First-principles data

A sheet of SiTe was studied in r2SCAN, where its lattice parameter a equals 3.834 angstrom, its lattice parameter b equals 4.091 angstrom and its out-of-plane distance between the outermost atoms equals 4.427 angstrom.

Cd2ZnS3 (space group Cm) was studied in r2SCAN, where its lattice parameter a equals 14.98 angstrom, its lattice parameter b equals 4.022 angstrom and its c lattice constant equals 9.650 angstrom.

Within r2SCAN, a Re dopant on an Ag site in L12 Pt3Ag (1 in every 8 substituted) is found to have a lattice parameter a of 3.960 angstrom, a ⟨d⟩ from the doped site to its 12 NNs of 2.748 angstrom and a volumetric strain based on volume per atom of -0.556 %.

Within r2SCAN, La2Pd4InAl3 (space group C222) is found to have a lattice parameter a of 6.198 angstrom, a lattice parameter b of 6.523 angstrom and a c lattice constant of 10.13 angstrom.

Pb substituting for Sn in Ag2CdSnS4 (space group I-42m) (1 in 4) was studied in r2SCAN, where its lattice parameter a equals 5.759 angstrom, its c lattice constant equals 11.95 angstrom, its ⟨d⟩ from the doped site to its 4 NNs equals 2.534 angstrom and its volumetric strain based on volume per atom equals 0.762 %.

Within r2SCAN, Cd2HgTe3 (space group C2) is found to have a lattice parameter a of 8.051 angstrom, a lattice parameter b of 4.537 angstrom and a c lattice constant of 10.55 angstrom.

A Sb dopant on a Sn site in CaSnP2O8 (space group C2/m) (1 in every 4 substituted) was studied in HSE06, where its lattice parameter a equals 8.092 angstrom, its lattice parameter b equals 5.287 angstrom, its c lattice constant equals 7.248 angstrom, its ⟨d⟩ from the doped site to its 6 NNs equals 2.117 angstrom and its volumetric strain based on volume per atom equals 0.972 %.

Within HSE06+D3, YInI6 (space group C2) is found to have a lattice parameter a of 7.468 angstrom, a lattice parameter b of 12.94 angstrom, a c lattice constant of 7.576 angstrom, a volumetric mass density of 4.618 g cm⁻³, an average nearest-neighbor distance of 2.942 angstrom and a conventional unit cell angle β of 108.6 °.

Within r2SCAN, a S dopant on an O site (4-fold site) in hexagonal InGaO3 (1 in every 18 substituted) is found to have a lattice parameter a of 3.340 angstrom, a c lattice constant of 12.40 angstrom, a ⟨d⟩ from the doped site to its 4 NNs of 2.385 angstrom and a volumetric strain based on volume per atom of 4.132 %.

An Ag dopant on a Zn site (site 1 of 5) in IrZn15 (space group P-6m2) (1 in every 45 substituted) was studied in r2SCAN, where its lattice parameter a equals 5.468 angstrom, its c lattice constant equals 8.633 angstrom, its ⟨d⟩ from the doped site to its 12 NNs equals 2.737 angstrom and its volumetric strain based on volume per atom equals 0.439 %.

Within r2SCAN, Sc5HfAg4 (space group P4/mmm) is found to have a lattice parameter a of 3.341 angstrom, a c lattice constant of 18.43 angstrom, a volumetric mass density of 6.738 g cm⁻³, an average nearest-neighbor distance of 2.974 angstrom and a mean interatomic distance between hafnium and its 12 nearest neighbouring atoms of 3.232 angstrom.

A Li dopant on a Pd site in Nb2Pd (space group P4/nmm) (1 in every 8 substituted) was studied in r2SCAN, where its lattice parameter a equals 3.294 angstrom, its c lattice constant equals 9.360 angstrom, its ⟨d⟩ from the doped site to its 14 NNs equals 2.939 angstrom and its volumetric strain based on volume per atom equals -0.423 %.

V2PtSi2 (space group P4/mbm) was studied in PBEsol, where its lattice parameter a equals 6.182 angstrom and its c lattice constant equals 3.461 angstrom.

Within r2SCAN, Ba3RuN3 (space group P6_3/m) is found to have a lattice parameter a of 8.225 angstrom, a c lattice constant of 5.511 angstrom, a volumetric mass density of 5.709 g cm⁻³, an average nearest-neighbor distance of 2.251 angstrom and a shortest interatomic distance of 1.837 angstrom.

Co2Ni2GeSi3 (space group Pm) was studied in PBEsol, where its lattice parameter a equals 5.209 angstrom, its lattice parameter b equals 3.169 angstrom and its c lattice constant equals 5.775 angstrom.

Within r2SCAN, an Au dopant on an Ag site in AgCd2InSe4 (space group I-42m) (1 in every 4 substituted) is found to have a lattice parameter a of 6.143 angstrom, a c lattice constant of 12.05 angstrom, a ⟨d⟩ from the doped site to its 4 NNs of 2.630 angstrom and a volumetric strain based on volume per atom of -0.176 %.

Within r2SCAN, Al2SiTe (space group I-42d) is found to have a lattice parameter a of 5.963 angstrom and a c lattice constant of 11.90 angstrom.

Within PBEsol, a Cu dopant on a Zn site (site 2 of 2) in MgZn7O8 (space group I-4m2) (1 in every 14 substituted) is found to have a lattice parameter a of 6.450 angstrom, a c lattice constant of 9.091 angstrom, a ⟨d⟩ from the doped site to its 4 NNs of 1.977 angstrom and a volumetric strain based on volume per atom of -0.205 %.

Within r2SCAN, a C dopant on a N site (next to 5 Ti and 1 Zr) in ZrTi2Nb2N5 (space group I4mm) (1 in every 25 substituted) is found to have a lattice parameter a of 3.096 angstrom, a c lattice constant of 22.14 angstrom, a ⟨d⟩ from the doped site to its 6 NNs of 2.134 angstrom and a volumetric strain based on volume per atom of 0.252 %.

Within r2SCAN, a Hg dopant on an Al site in AuAlS2 (space group C2/c) (Hg doping level: 8.33%) is found to have a lattice parameter a of 14.55 angstrom, a lattice parameter b of 3.603 angstrom, a c lattice constant of 6.193 angstrom, a ⟨d⟩ from the doped site to its 6 NNs of 2.635 angstrom and a volumetric strain based on volume per atom of 1.948 %.

Within r2SCAN, an Ir dopant on a Co site (14-fold site) in Y2Co17 (space group R-3m) (1 in every 34 substituted) is found to have a lattice parameter a of 8.283 angstrom, a c lattice constant of 12.15 angstrom, a ⟨d⟩ from the doped site to its 14 NNs of 2.662 angstrom and a volumetric strain based on volume per atom of 0.869 %.

MgScGa (space group P6_3/mmc) was studied in r2SCAN, where its lattice parameter a equals 4.755 angstrom, its c lattice constant equals 5.876 angstrom, its volumetric mass density equals 4.011 g cm⁻³, its average nearest-neighbor distance equals 2.810 angstrom and its shortest interatomic distance equals 2.745 angstrom.

Within r2SCAN, La3PdCu3 (space group C2) is found to have a lattice parameter a of 5.877 angstrom, a lattice parameter b of 19.43 angstrom and a c lattice constant of 3.930 angstrom.

ZrSe3 (space group P2_1/m) was studied in r2SCAN+rVV10, where its lattice parameter a equals 5.439 angstrom, its lattice parameter b equals 3.763 angstrom and its c lattice constant equals 9.496 angstrom. When it is measured, a = 5.415, b = 3.753, c = 9.473 Å (295 K, powder X-ray diffraction, on the paper's own axes).